Simulation summary

chalcopyrite InCuS2 (space group I-42d, no. 122), (110) face, 3.9 Å thick by GGA-PBE → EA 4.06 eV [measured: InCuS2 (chalcopyrite, I-42d): electron affinity = 4.04 eV]
orthorhombic InZnScO4 (space group Imma, no. 74) by PBE0 → calculated largest energy gap near the Fermi level 4.567 eV, calculated HOMO-LUMO energy gap ΔE_HL 4.567 eV
Sb4Se3Te3 (space group C2/m), (010) surface, 4.1 Å film by PET-OMat-S (machine-learned potential) → surface energy σ 0.11 J/m2
hcp Re (space group P63/mmc, no. 194), substitutional Mo dopant, sublattice concentration 1/36 by GGA-PBEsol → lattice parameter a 2.749 Å, c lattice constant 4.457 Å, average distance from the impurity site to the 12 nearest atoms 2.758 Å, relative change in volume per atom 0.188 %
Zr4AgCu (space group C2/m) by DFT-LDA → DOS near E_F (about ±0.2 eV) 0.668 states/eV per atom
orthorhombic CdZn3Se2STe (space group Pmm2, no. 25) by HSE06+D3(BJ) → calculated E_gap 1.87 eV
wurtzite ZnSe (space group P63mc, no. 186), (11-20) face, 6.0 Å thick by GGA-PBEsol → IP 5.92 eV [measured: ZnSe (F-43m): ionisation energy = 6.82 eV (vacuum-cleaved surface)]
trigonal Al10MoW (space group P312, no. 149), neutral vacant Al site (site 4 of 5), supercell of 36 atoms by r²SCAN (remark: doubtful: the average over energy may be far from the value at the Fermi level itself, and can even change the other way) → DOS near E_F (about ±0.4 eV) 0.259 states/eV per atom
γ-SnF2, (001) face, 6.1 Å thick by DFT-LDA → IP 5.91 eV
hexagonal diamond Si, neutral interstitial H atom, 36-atom host supercell, chemical potentials taken from the elemental phases by PET-OMat-S (machine-learned potential) → energy of formation 1.30 eV
2H-TaS2 (space group P63/mmc, no. 194), neutral interstitial H atom, Ta-rich case, periodic cell with 24 atoms by MACE-MPA-0 (machine-learned potential) (remark: doubtful: it includes the strain energy of another functional's geometry) → energy of formation -0.20 eV
hexagonal ZnMgO2 (space group P-6m2, no. 187), neutral interstitial F atom, supercell of 32 atoms by RPBE → calculated largest energy gap near the Fermi level 1.893 eV, calculated HOMO-LUMO energy gap ΔE_HL 0.000 eV [measured: Mg0.5Zn0.5O (alloy): band gap = 4.5 eV (film, metastable solid solution)]
orthorhombic Al4BSb5 (space group Imm2, no. 44) by GGA-PBEsol → calculated E_g (direct) 0.371 eV
corundum-type Ti2O3, (0001) face, 9.3 Å thick by DFT-LDA → DOS near E_F (about ±0.2 eV) 1.049 states/eV per atom
ScN, slab cut parallel to the (001) plane, around 9 angstroms thick, outermost scandium swapped out for aluminum by DFT-LDA → EA 5.23 eV
monoclinic NbTaC (space group C2/m, no. 12), neutral vacant C site, +1.5% biaxial (11-20) strain, 24-atom supercell, elemental reference states by GGA-PBE → energy of formation 3.09 eV
AlN, slab cut parallel to the (110) plane, around 11 angstroms thick, outermost aluminum swapped out for gallium by GGA-PBEsol → IP 6.03 eV
BiSbScFeO6 (space group R3) by WC → max. atomic spin moment m_s 3.649 μ_B
trigonal GaInPSb (space group P3m1, no. 156) by GGA-PBE → DOS near E_F (about ±0.2 eV) 0.157 states/eV per atom
MgSiN2 (space group R3m) by r2SCAN+rVV10 → calculated E_gap 2.13 eV [measured: MgSiN2 (wurtzite-type superstructure, orthorhombic, Pna21): band gap = 5.6 eV (powder, X-ray absorption and emission spectroscopy)]
monoclinic SnBaS2 (space group P21/c, no. 14), (010) face, 6.2 Å thick by HSE06@PBE → IP 4.38 eV
monoclinic HfZnNa2O4 (space group C2/m, no. 12), La dopant on a Hf site, La doping level: 25% by r2SCAN+rVV10 → max. atomic spin moment m_s 0.147 μ_B
wurtzite GaAs (space group P63mc), (11-20) surface, 12.0 Å film by bond-order (force field) → surface energy σ 1.08 J/m2 [measured: GaAs (zinc-blende, F-43m): surface energy = 0.86 J/m² ((110) face)]
tetragonal Al2Au2Th (space group P4/nmm, no. 129), neutral antisite Au on the Th sublattice, supercell of 30 atoms by r2SCAN+D3(BJ)-ATM → DOS near E_F (about ±0.4 eV) 0.401 states/eV per atom